Aurivillius-phase SrBi2Ta2O9 (space group Cmc21); an optimally tuned hybrid with spin-orbit coupling; calculated band gap 4.26 eV [lab value: band gap 3.94 eV (photoconductivity)]
SnGeI4 (space group P2/c); HSE06; calculated band gap 1.73 eV
LaY4Co4 (space group Immm); PBEsol; calculated band gap 0.00 eV
Cs4HfSiP4 (space group C2); DD-r²SCANH with spin-orbit coupling; calculated band gap 2.39 eV
KLi5Sb2 (space group R-3m); HSE06; calculated band gap 1.56 eV
Na3BiO4 (space group P2/c); G0W0 with spin-orbit coupling; calculated band gap 3.29 eV [lab value: band gap 2.61 eV (monoclinic, powder)]
Pd2SCl2 (space group I4_1/amd); HSE06; calculated band gap 2.06 eV
Ba2CuO2F (space group R-3m); HSE06; calculated band gap 3.85 eV
AgAlSeS (space group P3m1); DD-r²SCANH with spin-orbit coupling; calculated band gap 2.25 eV
KBaNbO4 (space group Cm); DD-r²SCANH with spin-orbit coupling; calculated band gap 4.29 eV
LiCu2AlP2 (space group P-3m1); r²SCAN; calculated band gap 0.00 eV
Tl4BSe3Br (space group R3m); DD-r²SCANH with spin-orbit coupling; calculated band gap 2.05 eV